First-principles data

revTPSS gives ScNi2 in Fd-3m a formation energy per atom of -0.50 eV atom⁻¹. Measurements on it find a formation enthalpy of -129 kJ/mol (powder, direct synthesis calorimetry).
PBEsol gives xenotime-type LuPO$_{4}$ a formation energy per atom of -3.07 eV atom⁻¹. In experiments on LuPO4 (I41/amd), the formation enthalpy is -1956 kJ/mol (powder, 298.15 K, oxide-melt solution calorimetry).
vdW-DF2 gives sursassite (Mn$_{2}$Al$_{3}$Si$_{3}$O$_{14}$H$_{3}$) a formation energy per atom of -2.52 eV atom⁻¹.
PBEsol gives ZnNa$_{2}$Ge$_{2}$Se$_{6}$ in I4/mcm a formation energy per atom of -0.59 eV atom⁻¹.
revPBE gives PbVO2(SeO3)F in Pbca a formation energy per atom of -1.59 eV atom⁻¹.
HSE06+D3 predicts that SmScO3 in Pnma has a formation energy per atom of -3.78 eV atom⁻¹.
vdW-DF3-opt2 gives defect chalcopyrite In$_{2}$HgSe$_{4}$ a formation energy per atom of -0.42 eV atom⁻¹.
RPA predicts that L21 GaHfNi$_{2}$ (structure from r2SCAN relaxation) has a formation energy per atom of -0.55 eV atom⁻¹.
vdW-DF2 predicts that B$_{6}$O in R$\bar{3}$m has a formation energy per atom of -0.77 eV atom⁻¹.
SCAN predicts that Heusler GaMnRu$_{2}$ in Fm$\bar{3}$m has a formation energy per atom of -0.34 eV atom⁻¹.
r2SCAN+D4 gives alpha-Ta$_{2}$SrO$_{6}$ a formation energy per atom of -3.33 eV atom⁻¹.
revPBE+D3 gives barium bismuth indium sulfide (Ba$_{2}$BiInS$_{5}$) in Cmc2$_{1}$ a formation energy per atom of -1.38 eV atom⁻¹.
PBEsol predicts that B1 LaSe has a formation energy per atom of -2.02 eV atom⁻¹. Measurements on it find a formation enthalpy of -405 kJ/mol (cubic, 298 K).
r2SCAN+D4 predicts that celestine (SrSO$_{4}$) has a formation energy per atom of -2.47 eV atom⁻¹. Measurements on SrSO4 (Pnma) find a formation enthalpy of -1444.7 kJ/mol (298 K).
vdW-DF-cx predicts that L12 Rh$_{3}$Ti has a formation energy per atom of -0.64 eV atom⁻¹.
HSEsol gives K3Nb2AsSe11 in Cc a formation energy per atom of -0.83 eV atom⁻¹.